{"compound": "rutile VO2", "system": "+2% uniaxial strain along [001]", "method": "PBEsol", "lattice parameter a [angstrom]": 4.528, "lattice parameter c [angstrom]": 2.872, "mass per unit volume [g/cc]": 4.678, "average nearest-neighbor distance ⟨d_NN⟩ [angstrom]": 1.921, "minimum first-shell distance around O [angstrom]": 1.921, "largest O–ligand distance in the first coordination shell [angstrom]": 1.924, "measured": "unstrained VO2 (C4 (rutile type), P42/mnm): density 4.65 g/cm³; unstrained VO2 (rutile, P42/mnm): a = 4.54 Å (X-ray diffraction)"}
{"compound": "tetragonal MoGeHf", "space_group": "I4mm", "method": "MACE-MPA-0 (machine-learned potential)", "lowest Γ-point phonon frequency excluding acoustic modes (imaginary reported as negative) [cm^-1]": 115.4}
{"compound": "trigonal CaCd2As2", "space_group": "P-3m1", "method": "MS2", "mean atomic volume [Å^3/atom]": 23.8, "measured": "volume 23.99 Å³/atom (diffraction)"}
{"compound": "Tm3Cr11C4", "space_group": "Cmmm", "method": "PBE", "lattice parameter a [angstrom]": 5.212, "unit cell dimension b [angstrom]": 8.776, "lattice parameter c [angstrom]": 9.774}
{"compound": "orthorhombic MgAl2ZrO6", "space_group": "Pmma", "system": "Pmma order with 67% unlike pairs", "method": "PBE", "theoretical VBM–CBM gap [eV]": 3.28}
{"compound": "monoclinic HfGeSi2O8", "space_group": "Pm", "method": "PBEsol", "mean atomic volume [Å^3/atom]": 9.3}
{"compound": "monoclinic Mg2Zn3O5", "space_group": "Cm", "system": "-1.5% biaxial strain in the (001) plane", "method": "PBE", "energy relative to the unstrained structure [meV/atom]": 2.647, "avg. in-plane stress (+ = tension) [GPa]": -2.206}
{"compound": "Janus SnSSe", "space_group": "P3m1", "system": "+1.2% uniaxial strain along [11-20]", "method": "HSE06", "theoretical minimum vertical band gap [eV]": 1.923}
{"compound": "trigonal MgZn3Se2Te2", "space_group": "P3m1", "system": "+2.4% biaxial strain in the (0001) plane, other dimensions held", "method": "PBEsol", "average nearest-neighbor distance ⟨d_NN⟩ [angstrom]": 2.558, "minimum first-shell distance around Te [angstrom]": 2.635, "largest Te–ligand distance in the first coordination shell [angstrom]": 2.824}
{"compound": "cubic Cu2Se", "space_group": "Pn-3m", "method": "r²SCAN", "remark": "doubtful", "directionally averaged hole effective mass (harmonic mean) [m0]": 0.773, "measured": "Cu2Se (phase not stated): hole mass 0.5 m_e (300 K, approximate)"}
{"compound": "tetragonal Sr3HfZr2O9", "space_group": "P4/mmm", "system": "+1% uniaxial strain along [001]", "method": "revTPSS", "theoretical VBM–CBM gap [eV]": 3.48}
{"compound": "orthorhombic BeCd2MgSe4", "space_group": "Pmm2", "method": "PET-OMat-S (machine-learned potential)", "remark": "without LO-TO splitting", "highest phonon wavenumber at q = 0 (without LO–TO splitting) [cm^-1]": 457}
{"compound": "PtPdSi4", "space_group": "R-3m", "system": "on the lattice of PtPdNi4", "method": "PBE", "average nearest-neighbor distance ⟨d_NN⟩ [angstrom]": 2.374, "average distance from the Si site to its 8 nearest neighbors [angstrom]": 2.495}
{"compound": "hexagonal NbPI", "space_group": "P-6m2", "method": "LDA (VWN)", "average DOS within approximately ±0.2 eV of the Fermi level [states/eV per atom]": 0.899}
{"compound": "monoclinic PdP2", "space_group": "C2/c", "system": "+1.5% biaxial strain in the (001) plane", "method": "PBEsol", "remark": "doubtful: the gap is so narrow that the bands may be inverted", "electron effective mass m* [m0]": 0.21}
{"compound": "CoRu3Si4", "space_group": "Pm", "system": "+1.5% uniaxial strain along [100], other dimensions held", "method": "PBE", "average nearest-neighbor distance ⟨d_NN⟩ [angstrom]": 2.413, "minimum first-shell distance around Co [angstrom]": 2.363, "largest Co–ligand distance in the first coordination shell [angstrom]": 2.445}